Crystal & Symmetry & System & Theory & Result & lab value \\
\hline
MgMnFeS3 & P1 & - & r2SCAN+rVV10 & density 3.85 g/cm³; energy above competing phases 42 meV/atom; cohesive energy 4.31 eV/atom & - \\
Mn$_{2}$Co$_{4}$SiAs & I4$_{1}$/amd, No. 141 & - & r²SCAN & shear modulus 107 GPa; Young's modulus 276 GPa & - \\
VCo3Be2 & Cmcm & double counting: fixed, bands: pbesol, kelvin: 600 & PBEsol+DMFT at 600 K with a fixed double counting & magnetic ions' share of the states at the poorer edge of the gap by DMFT, taken as 0 if there is no gap or a wide band sets it 0.00 % & - \\
Ga2RuO5 & Pc & - & r²SCAN & largest atomic moment 1.00 μB; magnetisation 0.00 T; lead of parallel spins over the best other order -69 meV per magnetic atom & - \\
PbNiF$_{6}$ (lead nickel fluoride) & Fm-3m, No. 225 & - & r²SCAN & density 4.77 g/cm³; cohesive energy 3.71 eV/atom & - \\
Y4MgFe & F-43m & - & r²SCAN & largest atomic moment 2.52 μB; magnetisation 0.00 T; size of the spin polarisation at Fermi level 0.00 %; lead of parallel spins over the best other order -19 meV per magnetic atom & - \\
Ni$_{3}$Te$_{5}$ (nickel telluride) & P6$_{3}$/mmc, No. 194 & - & r2SCAN+rVV10 & net moment 0.00 μB/atom & - \\
NiO (nickel oxide) & P6$_{3}$/mmc, No. 194 & - & r2SCAN+U & energy of formation -1.15 eV/atom & NiO (Fm-3m): formation enthalpy -239.7 kJ/mol (298 K, Kubaschewski thermochemical tables) \\